Relaxed structures from a DFT study of interstitial Ti in BeO (P63mc)

They can include metastable forms and reference structures, such as a clean host or a free molecule. Learned potentials proposed many of the starting structures, and made any amorphous part.

A periodic cell (Be52O52Ti, charge +1, net moment 3 μB), relaxed in HSE06:
105
Lattice="6.7271 6.991 0 -2.6908 9.3213 0 4.0363 2.3303 8.741" pbc="T T T"
Be -0.005 4.668 1.246
O 4.017 3.899 1.641
O 5.369 6.229 1.643
O -1.343 8.524 1.635
O 1.343 8.547 1.641
O 6.727 8.522 1.641
O 4.035 8.572 1.638
O -0.021 10.889 1.632
O 2.689 10.888 1.629
O 4.008 13.23 1.641
O 1.296 3.928 1.686
O 0.009 6.162 1.693
O 2.709 6.233 1.656
O 5.445 10.924 1.849
Be 2.708 3.096 2.177
Be 4.049 5.449 2.188
Be 0.001 7.801 2.178
Be 2.697 7.795 2.185
Be 5.365 7.764 2.172
Be -1.337 10.075 2.175
Be 1.335 10.11 2.166
Be 4.001 10.102 2.206
Be 2.663 12.438 2.17
Be 4.02 14.786 2.177
Be 1.483 5.528 2.323
Be 6.719 9.943 2.326
Be 5.234 12.515 2.33
O 2.676 3.108 3.802
O 4.024 5.446 3.841
O -0.009 7.772 3.803
O 2.687 7.771 3.838
O 5.38 7.777 3.811
O 8.069 7.762 3.815
O 1.335 10.112 3.803
O 4.022 10.108 3.833
O 2.682 12.433 3.81
O 4.029 14.765 3.817
O 1.356 5.456 3.89
O 6.73 10.075 3.884
O 5.352 12.461 3.89
Be 4.025 3.872 4.34
Be 5.384 6.225 4.341
Be 1.327 8.566 4.336
Be 4.041 8.556 4.348
Be 1.351 3.868 4.384
Be 2.706 6.235 4.427
Be 6.731 8.517 4.387
Be -0.01 10.876 4.354
Be 2.673 10.882 4.36
Be 5.365 10.879 4.39
Be 3.993 13.229 4.396
Be 6.706 13.239 4.386
Be 5.375 15.54 4.357
O 4.023 3.843 5.959
O 5.403 6.223 5.969
O 6.73 8.537 6.002
O 1.302 8.58 5.954
O 4.057 8.568 5.973
O 9.4 8.556 5.996
O 2.682 10.87 6
O 5.379 10.888 6.016
O 8.057 10.851 5.989
O 4.005 13.214 6.019
O 6.684 13.233 5.993
O 5.379 15.545 5.998
O 2.682 6.222 6.109
Be 2.675 3.11 6.534
Be 4.117 5.368 6.476
Be 5.391 7.77 6.493
Be 8.072 7.771 6.541
Be 2.665 7.891 6.474
Be 1.32 10.124 6.534
Be 4.037 10.122 6.53
Be 6.712 10.082 6.546
Be 2.677 12.41 6.543
Be 7.958 12.379 6.505
Be 4.054 14.764 6.529
Be 6.719 14.778 6.534
Be 5.349 12.441 6.552
O 4.337 5.199 8.047
O 2.624 8.163 8.043
O 5.422 7.774 8.138
O 7.738 12.256 8.081
O 6.794 5.446 8.187
O 8.075 7.776 8.197
O 6.686 10.037 8.197
O 4.069 10.138 8.186
O 9.389 10.135 8.193
O 2.709 12.355 8.192
O 5.304 12.44 8.198
O 6.739 14.768 8.191
O 8.012 17.177 8.19
Ti 9.41 13.215 8.444
Be 5.435 6.183 8.564
Be 4.038 8.596 8.555
Be 4.087 3.795 8.705
Be 6.731 8.53 8.716
Be 9.387 8.588 8.725
Be 7.987 10.827 8.715
Be 2.692 10.853 8.715
Be 5.38 10.89 8.719
Be 4.003 13.202 8.715
Be 6.625 13.194 8.711
Be 5.402 15.55 8.722
Be 8.02 15.654 8.705

A periodic cell (Be52O52Ti, charge +1, net moment 1 μB), relaxed in HSE06 with forces of up to 0.15 eV/Å left:
105
Lattice="6.7271 6.991 0 -2.6908 9.3213 0 4.0363 2.3303 8.741" pbc="T T T"
Be 3.969 8.501 0.002
Be -0.052 4.642 1.23
O 4.013 3.897 1.646
O 5.367 6.225 1.643
O -1.345 8.526 1.635
O 6.725 8.526 1.634
O -0.024 10.888 1.634
O 2.677 10.888 1.644
O 4.01 13.226 1.635
O 1.29 3.922 1.701
O 0.001 6.16 1.709
O 2.695 6.226 1.654
O 1.337 8.543 1.65
O 4.027 8.56 1.653
O 5.404 10.902 1.825
Be 2.697 3.096 2.182
Be 4.04 5.447 2.184
Be -0.007 7.792 2.184
Be 2.689 7.786 2.188
Be 5.364 7.762 2.169
Be -1.341 10.077 2.172
Be 1.329 10.109 2.171
Be 3.999 10.101 2.203
Be 2.661 12.437 2.171
Be 4.02 14.781 2.172
Be 1.46 5.513 2.317
Be 6.703 9.949 2.321
Be 5.231 12.501 2.327
O 2.671 3.107 3.808
O 4.022 5.445 3.84
O -0.015 7.769 3.811
O 2.682 7.768 3.842
O 5.384 7.778 3.806
O 8.067 7.762 3.813
O 1.331 10.113 3.806
O 4.017 10.108 3.834
O 2.685 12.433 3.812
O 4.031 14.761 3.812
O 1.357 5.455 3.896
O 6.726 10.079 3.883
O 5.352 12.456 3.891
Be 4.025 3.865 4.329
Be 5.389 6.226 4.326
Be 1.317 8.568 4.329
Be 4.042 8.559 4.335
Be 1.347 3.872 4.389
Be 2.704 6.233 4.418
Be 6.733 8.521 4.381
Be -0.013 10.875 4.355
Be 2.673 10.88 4.36
Be 5.36 10.877 4.392
Be 3.997 13.227 4.396
Be 6.707 13.233 4.392
Be 5.372 15.54 4.358
O 4.028 3.832 5.946
O 5.411 6.226 5.949
O 1.293 8.586 5.944
O 6.737 8.543 5.996
O 4.063 8.572 5.955
O 9.399 8.558 5.998
O 2.686 10.868 6.004
O 5.378 10.888 6.022
O 8.059 10.865 6.007
O 4.008 13.217 6.023
O 6.694 13.228 6.011
O 5.375 15.543 6.002
O 2.697 6.229 6.116
Be 4.145 5.35 6.431
Be 2.662 7.921 6.431
Be 2.679 3.108 6.534
Be 5.4 7.776 6.483
Be 8.072 7.772 6.541
Be 1.319 10.129 6.532
Be 4.04 10.114 6.54
Be 6.713 10.084 6.55
Be 2.684 12.405 6.543
Be 7.964 12.384 6.534
Be 4.049 14.769 6.541
Be 6.715 14.781 6.537
Be 5.349 12.44 6.557
O 4.338 5.206 8.001
O 2.628 8.155 7.999
O 5.43 7.785 8.111
O 6.779 5.454 8.198
O 8.075 7.78 8.195
O 4.07 10.123 8.196
O 6.698 10.057 8.199
O 9.398 10.135 8.191
O 7.801 12.293 8.16
O 2.713 12.359 8.192
O 5.322 12.439 8.2
O 6.735 14.771 8.192
O 8.016 17.171 8.188
Ti 2.757 6.265 8.356
Be 5.405 6.209 8.613
Be 4.04 8.56 8.607
Be 4.089 3.801 8.703
Be 6.729 8.538 8.709
Be 9.39 8.584 8.726
Be 2.698 10.85 8.717
Be 5.379 10.886 8.729
Be 4.012 13.207 8.718
Be 6.636 13.204 8.739
Be 5.393 15.553 8.727
Be 8.021 15.647 8.702

A periodic cell (Be52O52Ti, charge +2, net moment 2 μB), relaxed in HSE06:
105
Lattice="6.7271 6.991 0 -2.6908 9.3213 0 4.0363 2.3303 8.741" pbc="T T T"
Be 0.046 1.471 0.002
Be 2.688 6.189 0.008
Be 5.355 6.243 0.008
Be 3.956 8.465 0.023
Be 1.349 8.565 0.007
Be -0.019 10.857 -0.001
Be 2.584 10.869 0.019
Be 1.385 13.212 0.008
Be 3.996 13.313 0
Be -0.033 4.641 1.263
O 1.275 3.913 1.663
O 4.014 3.889 1.666
O -0.004 6.14 1.66
O 2.702 6.22 1.679
O 5.366 6.218 1.665
O -1.344 8.522 1.655
O 1.339 8.537 1.668
O 6.721 8.511 1.661
O 4.025 8.552 1.67
O -0.022 10.88 1.655
O 2.68 10.881 1.661
O 4.004 13.225 1.659
O 5.425 10.905 1.788
Be 2.72 3.075 2.207
Be 4.048 5.439 2.214
Be 5.36 7.748 2.2
Be -0.006 7.814 2.208
Be 2.69 7.781 2.217
Be -1.34 10.07 2.203
Be 1.331 10.101 2.198
Be 3.984 10.083 2.224
Be 2.659 12.431 2.2
Be 4.018 14.782 2.203
Be 1.478 5.514 2.333
Be 6.706 9.918 2.342
Be 5.217 12.508 2.34
O 2.671 3.103 3.824
O -0.008 7.76 3.824
O 5.38 7.768 3.836
O 8.066 7.756 3.841
O 1.332 10.104 3.832
O 4.024 10.104 3.844
O 2.68 12.429 3.836
O 4.03 14.757 3.84
O 1.355 5.445 3.903
O 4.022 5.44 3.872
O 2.686 7.761 3.871
O 6.722 10.071 3.893
O 5.355 12.446 3.892
Be 1.345 3.857 4.403
Be 4.024 3.865 4.363
Be 2.706 6.227 4.434
Be 5.389 6.219 4.359
Be 6.727 8.507 4.412
Be 1.326 8.56 4.361
Be 4.045 8.553 4.365
Be -0.014 10.867 4.379
Be 2.672 10.877 4.379
Be 5.362 10.872 4.409
Be 3.995 13.221 4.412
Be 6.704 13.228 4.401
Be 5.374 15.533 4.378
O 4.025 3.844 5.992
O 5.41 6.217 5.995
O 6.721 8.525 6.038
O 1.312 8.575 5.989
O 4.059 8.569 5.997
O 9.399 8.552 6.022
O 8.052 10.846 6.018
O 2.683 10.869 6.021
O 5.382 10.885 6.034
O 4.011 13.208 6.036
O 6.689 13.221 6.017
O 5.389 15.536 6.02
O 2.686 6.217 6.166
Be 4.148 5.356 6.479
Be 5.383 7.761 6.522
Be 2.676 7.915 6.477
Be 4.039 10.13 6.541
Be 7.935 12.357 6.517
Be 4.07 14.754 6.541
Be 2.676 3.099 6.558
Be 8.072 7.763 6.564
Be 1.321 10.127 6.553
Be 6.705 10.068 6.57
Be 2.683 12.406 6.56
Be 5.347 12.434 6.57
Be 6.724 14.772 6.556
O 4.322 5.268 8.099
O 2.686 8.111 8.097
O 6.817 5.429 8.203
O 5.359 7.738 8.206
O 8.067 7.766 8.222
O 6.681 10.03 8.223
O 9.397 10.135 8.218
O 4.063 10.163 8.201
O 7.776 12.263 8.16
O 2.701 12.381 8.211
O 5.323 12.433 8.218
O 6.764 14.756 8.215
O 8.028 17.156 8.211
Ti 9.4 13.202 8.356
Be 5.512 6.159 8.627
Be 4.063 8.674 8.625
Be 2.684 10.874 8.739

A periodic cell (Be52O52Ti, charge +3, net moment 1 μB), relaxed in DD-RSH-CAM with forces of up to 0.47 eV/Å left:
105
Lattice="6.7271 6.991 0 -2.6908 9.3213 0 4.0363 2.3303 8.741" pbc="T T T"
O 1.294 3.901 1.598
O -0.005 6.221 1.615
O 5.385 6.247 1.598
O 2.655 6.25 1.592
O -1.372 8.528 1.629
O 4.018 8.549 1.61
O 1.315 8.558 1.617
O 6.714 8.559 1.615
O -0.039 10.844 1.597
O 2.671 10.851 1.594
O 5.347 10.882 1.623
O 4.046 13.209 1.603
O 4.014 3.893 1.805
Be 4.013 5.603 2.04
Be 2.798 12.35 2.05
Be 2.508 3.018 2.091
Be 1.325 5.457 2.14
Be 2.654 7.81 2.142
Be 5.372 7.818 2.123
Be 1.316 10.091 2.145
Be 4.021 10.082 2.147
Be 5.41 12.424 2.127
Be 4.023 14.757 2.106
Be -0.015 7.769 2.155
Be -1.386 10.068 2.155
Be 6.677 10.108 2.153
O 2.407 2.957 3.731
O 4.014 5.729 3.741
O 2.901 12.292 3.743
O 1.364 5.438 3.806
O 8.012 7.706 3.814
O -0.025 7.769 3.817
O 2.641 7.832 3.805
O 5.385 7.833 3.789
O 1.309 10.132 3.809
O 4.028 10.069 3.805
O 6.659 10.105 3.806
O 5.442 12.42 3.793
O 3.971 14.721 3.822
Ti 4.001 3.893 3.903
Be 5.41 6.37 4.221
Be 4.169 13.155 4.221
Be 1.221 3.879 4.345
Be 2.604 6.341 4.349
Be 1.306 8.57 4.341
Be 4.016 8.559 4.334
Be 6.715 8.571 4.338
Be -0.095 10.796 4.347
Be 2.715 10.769 4.349
Be 5.355 10.857 4.337
Be 6.745 13.216 4.34
Be 5.374 15.522 4.348
Be 5.415 4.691 5.689
O 4.119 3.955 5.995
O 5.383 6.159 5.993
O 2.646 6.252 5.995
O 4.033 8.535 5.992
O 6.715 8.549 6
O 1.324 8.557 6
O 9.401 8.565 5.995
O 2.679 10.838 5.997
O 5.357 10.887 5.993
O 8.06 10.888 5.986
O 3.974 13.247 5.998
O 6.702 13.215 6
O 5.401 15.56 6.018
Be 2.664 7.811 6.542
Be 8.066 7.8 6.548
Be 1.314 10.081 6.538
Be 4.04 10.076 6.545
Be 6.705 10.108 6.535
Be 8.033 12.44 6.537
Be 6.744 14.766 6.545
Be 5.373 7.856 6.555
Be 9.327 10.073 6.554
Be 5.433 12.392 6.554
Be 3.863 5.565 6.66
Be 2.693 12.236 6.66
Be 4.208 14.871 6.692
O 4.003 5.46 8.197
O 6.738 5.46 8.239
O 2.674 7.778 8.177
O 5.367 7.774 8.161
O 8.062 7.77 8.209
O 4.021 10.096 8.18
O 6.709 10.111 8.166
O 9.407 10.114 8.157
O 2.675 12.411 8.199
O 5.359 12.432 8.162
O 8.052 12.437 8.168
O 6.704 14.771 8.211
O 8.058 17.096 8.175
Be 4.01 3.89 8.73
Be 5.344 6.251 8.727
Be 4.017 8.553 8.714
Be 6.7 8.573 8.697
Be 9.421 8.563 8.693
Be 2.678 10.844 8.74
Be 5.361 10.871 8.715
Be 8.046 10.888 8.708
Be 4.03 13.177 8.727
Be 6.71 13.194 8.699
Be 9.367 13.229 8.739
Be 8.072 15.548 8.695
Be 5.394 15.559 8.736

A periodic cell (Be52O52Ti, charge +1, net moment 1 μB), relaxed in DD-RSH-CAM with forces of up to 0.13 eV/Å left:
105
Lattice="6.7271 6.991 0 -2.6908 9.3213 0 4.0363 2.3303 8.741" pbc="T T T"
Be -0.046 4.646 1.248
O 4.015 3.895 1.646
O 5.367 6.226 1.643
O -1.344 8.527 1.638
O 1.336 8.543 1.648
O 6.725 8.527 1.64
O -0.023 10.889 1.636
O 2.679 10.887 1.642
O 4.012 13.227 1.64
O 1.286 3.925 1.702
O 0.002 6.156 1.71
O 2.697 6.227 1.656
O 4.026 8.56 1.651
O 5.416 10.909 1.837
Be 2.702 3.095 2.184
Be 4.042 5.447 2.183
Be -0.006 7.797 2.188
Be 2.688 7.787 2.189
Be 5.363 7.761 2.169
Be -1.341 10.079 2.174
Be 1.331 10.108 2.171
Be 4 10.099 2.205
Be 2.663 12.437 2.171
Be 4.02 14.783 2.175
Be 1.466 5.517 2.319
Be 6.705 9.946 2.327
Be 5.23 12.504 2.333
O 2.674 3.107 3.809
O 4.022 5.446 3.839
O -0.013 7.772 3.813
O 2.684 7.768 3.842
O 5.381 7.777 3.808
O 8.068 7.762 3.816
O 1.332 10.113 3.807
O 4.017 10.107 3.835
O 2.683 12.433 3.813
O 4.03 14.763 3.815
O 1.357 5.455 3.893
O 6.728 10.076 3.884
O 5.351 12.458 3.892
Be 4.026 3.869 4.333
Be 5.387 6.225 4.33
Be 1.322 8.568 4.332
Be 4.04 8.559 4.34
Be 1.349 3.87 4.387
Be 2.705 6.233 4.42
Be 6.731 8.519 4.382
Be -0.013 10.875 4.353
Be 2.673 10.88 4.36
Be 5.36 10.877 4.391
Be 3.996 13.228 4.396
Be 6.707 13.236 4.39
Be 5.372 15.54 4.357
O 4.028 3.836 5.948
O 1.296 8.587 5.946
O 5.41 6.224 5.953
O 6.737 8.542 5.995
O 4.06 8.572 5.96
O 9.399 8.559 5.996
O 2.685 10.869 6.003
O 5.379 10.888 6.02
O 8.058 10.862 6
O 4.008 13.216 6.022
O 6.693 13.228 6.004
O 5.378 15.543 6.001
O 2.691 6.227 6.113
Be 4.142 5.352 6.443
Be 2.662 7.919 6.442
Be 2.678 3.109 6.532
Be 5.4 7.776 6.482
Be 8.072 7.772 6.54
Be 1.318 10.131 6.531
Be 4.04 10.118 6.533
Be 6.714 10.083 6.548
Be 2.683 12.406 6.541
Be 7.959 12.38 6.529
Be 4.053 14.768 6.535
Be 6.716 14.78 6.534
Be 5.35 12.441 6.554
O 4.339 5.209 8.01
O 2.631 8.158 8.006
O 5.425 7.78 8.111
O 7.785 12.282 8.14
O 6.782 5.453 8.193
O 8.074 7.779 8.195
O 4.067 10.125 8.191
O 6.694 10.05 8.199
O 9.398 10.135 8.19
O 2.711 12.362 8.192
O 5.317 12.439 8.199
O 6.737 14.77 8.191
O 8.017 17.171 8.189
Ti 2.742 6.253 8.372
Be 5.416 6.201 8.598
Be 4.04 8.573 8.59
Be 4.091 3.805 8.7
Be 6.726 8.534 8.706
Be 9.391 8.584 8.723
Be 7.997 10.832 8.733
Be 2.697 10.857 8.717
Be 5.375 10.884 8.724
Be 4.012 13.205 8.718
Be 6.635 13.195 8.73
Be 5.395 15.551 8.724
Be 8.026 15.649 8.698

A periodic cell (Be52O52Ti, charge +2, net moment 2 μB), relaxed in DD-RSH-CAM with forces of up to 0.12 eV/Å left:
105
Lattice="6.7271 6.991 0 -2.6908 9.3213 0 4.0363 2.3303 8.741" pbc="T T T"
Be -0.02 1.55 0.038
Be 1.322 3.908 0.031
Be -0.008 6.212 0.008
Be -1.346 8.506 0.042
Be 1.332 8.535 0.009
Be 4.017 8.547 0.008
Be 0 10.847 0.032
Be 5.34 10.892 0.042
Be 1.362 13.218 0.06
O 1.307 3.898 1.645
O 0.008 6.214 1.65
O 2.659 6.245 1.619
O 5.403 6.239 1.625
O -0.021 10.845 1.645
O 2.682 10.837 1.622
O 4.066 13.206 1.624
O -1.352 8.524 1.667
O 4.029 8.541 1.65
O 1.327 8.552 1.652
O 6.725 8.554 1.662
O 5.357 10.877 1.665
O 4.032 3.886 1.798
Be 2.548 3.032 2.148
Be 4.022 5.588 2.11
Be 2.806 12.346 2.112
Be 4.037 14.752 2.148
Be 1.343 5.45 2.184
Be 0 7.763 2.193
Be 2.666 7.798 2.182
Be 5.384 7.801 2.167
Be -1.368 10.067 2.197
Be 1.33 10.09 2.187
Be 4.03 10.076 2.188
Be 6.691 10.104 2.198
Be 5.418 12.423 2.169
O 4.032 5.782 3.727
O 2.979 12.259 3.73
O 2.39 2.938 3.785
O 1.382 5.435 3.845
O 2.645 7.835 3.841
O 5.408 7.833 3.83
O 4.048 10.05 3.842
O 1.325 10.135 3.847
O 6.666 10.102 3.847
O 5.471 12.421 3.832
O 4.009 14.727 3.833
O 8.024 7.698 3.852
O -0.006 7.765 3.852
Ti 4.022 3.884 3.987
Be 5.404 6.346 4.244
Be 4.167 13.146 4.245
Be 2.654 6.325 4.367
Be 4.03 8.546 4.368
Be 1.319 8.573 4.378
Be 6.727 8.563 4.377
Be -0.085 10.798 4.387
Be 2.742 10.793 4.369
Be 5.365 10.856 4.369
Be 7.966 10.862 4.385
Be 6.766 13.211 4.377
Be 5.377 15.51 4.375
Be 5.35 4.642 5.654
O 5.377 6.131 6.029
O 2.66 6.234 6.033
O 1.33 8.548 6.037
O 4.038 8.524 6.028
O 6.719 8.537 6.04
O 9.405 8.552 6.04
O 2.685 10.842 6.035
O 5.361 10.88 6.027
O 8.063 10.88 6.031
O 3.958 13.238 6.032
O 6.706 13.209 6.037
O 5.393 15.541 6.05
O 4.088 3.919 6.162
Be 2.672 7.791 6.575
Be 5.375 7.822 6.583
Be 8.071 7.781 6.586
Be 1.323 10.078 6.569
Be 4.041 10.072 6.574
Be 6.713 10.101 6.57
Be 9.362 10.08 6.597
Be 5.417 12.393 6.581
Be 8.042 12.431 6.57
Be 6.74 14.76 6.583
Be 3.869 5.519 6.714
Be 2.67 12.245 6.717
Be 4.173 14.838 6.704
O 2.683 7.768 8.212
O 5.374 7.761 8.196
O 8.068 7.762 8.24
O 4.03 10.086 8.213
O 6.714 10.103 8.203
O 9.406 10.103 8.214
O 5.363 12.424 8.195
O 8.061 12.429 8.207
O 6.714 14.761 8.242
O 8.07 17.089 8.207
O 6.738 5.446 8.271
O 4.008 5.457 8.262
O 2.686 12.399 8.263
Be 6.71 8.56 8.733
Be 9.426 8.552 8.735
Be 6.716 13.188 8.736
Be 8.08 15.54 8.73

A periodic cell (Be52O52Ti, charge +3, net moment 1 μB), relaxed in r2SCAN:
105
Lattice="6.7271 6.991 0 -2.6908 9.3213 0 4.0363 2.3303 8.741" pbc="T T T"
O -1.382 8.246 1.546
O 0.236 11.027 1.548
O 1.348 3.845 1.626
O 4.058 3.934 1.627
O 0.009 6.127 1.609
O 2.67 6.212 1.627
O 5.383 6.236 1.627
O 3.954 8.543 1.628
O 1.276 8.553 1.624
O 6.471 8.676 1.576
O 2.741 10.878 1.609
O 5.352 10.899 1.628
O 3.995 13.164 1.628
Ti -1.33 10.08 1.732
Be 0.02 7.599 2.046
Be 1.485 10.119 2.047
Be 2.741 3.227 2.173
Be 1.353 5.403 2.154
Be 4.027 5.462 2.158
Be 2.668 7.743 2.157
Be 5.26 7.774 2.176
Be 4.046 10.094 2.158
Be 6.668 10.179 2.177
Be 2.677 12.419 2.158
Be 5.343 12.411 2.157
Be 3.931 14.653 2.172
Be 0 9.304 3.455
O 2.684 3.148 3.819
O 1.322 5.444 3.805
O 4.023 5.435 3.812
O 2.702 7.74 3.812
O 8.122 7.726 3.836
O -0.018 7.817 3.796
O 5.38 7.763 3.809
O 1.28 10.057 3.805
O 4.012 10.087 3.818
O 6.718 10.094 3.809
O 2.659 12.398 3.824
O 5.36 12.433 3.817
O 3.985 14.721 3.819
Be 5.363 10.869 4.35
Be 1.313 3.909 4.359
Be 4.043 3.911 4.365
Be 2.687 6.18 4.354
Be 5.334 6.213 4.356
Be 4.045 8.536 4.358
Be 6.659 8.577 4.37
Be 2.725 10.885 4.373
Be 6.709 13.136 4.365
Be 4 13.162 4.364
Be 1.5 8.425 4.484
Be -0.005 11.068 4.48
Be 5.204 15.415 4.48
O 4.027 3.878 6.026
O 2.676 6.21 5.989
O 5.366 6.211 5.987
O 1.339 8.526 6.019
O 4.024 8.53 5.991
O 6.717 8.538 5.983
O 9.4 8.557 6.018
O 2.664 10.87 6.014
O 5.367 10.865 5.984
O 8.055 10.876 5.99
O 4.007 13.189 6.028
O 6.713 13.208 5.978
O 5.354 15.52 6.019
Be 4.02 5.454 6.523
Be 5.371 7.757 6.531
Be 1.316 10.083 6.54
Be 4.041 10.071 6.507
Be 6.714 10.095 6.526
Be 2.666 12.423 6.502
Be 5.383 12.409 6.507
Be 8.068 12.425 6.529
Be 3.991 14.761 6.545
Be 2.656 3.13 6.554
Be 2.7 7.743 6.561
Be 8.04 7.773 6.555
Be 6.708 14.736 6.556
O 4.018 5.46 8.162
O 6.719 5.46 8.162
O 2.671 7.764 8.185
O 5.377 7.753 8.172
O 8.056 7.773 8.181
O 4.035 10.064 8.153
O 6.7 10.089 8.175
O 9.37 10.097 8.173
O 5.397 12.412 8.154
O 8.068 12.422 8.172
O 6.706 14.746 8.18
O 8.027 17.063 8.157
O 2.677 12.417 8.365
Be 2.665 10.719 8.594
Be 4.147 13.275 8.589
Be 3.882 3.964 8.651
Be 5.368 6.218 8.704
Be 4.035 8.49 8.685
Be 6.708 8.539 8.71
Be 9.385 8.546 8.708
Be 5.37 10.856 8.657
Be 8.02 10.876 8.712
Be 6.754 13.203 8.686
Be 9.393 13.216 8.715
Be 8.042 15.506 8.714
Be 5.383 15.559 8.713
